Computed values

PBEsol run on orthorhombic NbPt [Pmma] finished: atomic volume = 15.9 Å^3/atom
SevenNet-0 (machine-learned potential) run on WPt2Co [Ama2] finished: compression modulus = 253 GPa
PBEsol run on orthorhombic Rb2MnBr2Cl2 [Cmm2], superlattice with a 2 + 2 repeat (remark: not the ground state) finished: largest local spin magnetic moment μ_spin = 4.416 μB, E_MCA (positive: easy axis, negative: easy plane) = -0.012 meV per atom, MAE per unit volume (positive for easy-axis anisotropy) = -0.062 MJ/m³, μ_orb of the most magnetic element = 0.005 μB, modulus of rigidity (Hill average) = 8.49 GPa, E_VRH = 22.30 GPa
HSE06 run on tetragonal TlAgS [P4/nmm] finished: ΔHf = -0.24 eV per atom [measured: TlAgS (Pnma): formation enthalpy -72.91 kJ/mol (298 K, EMF)]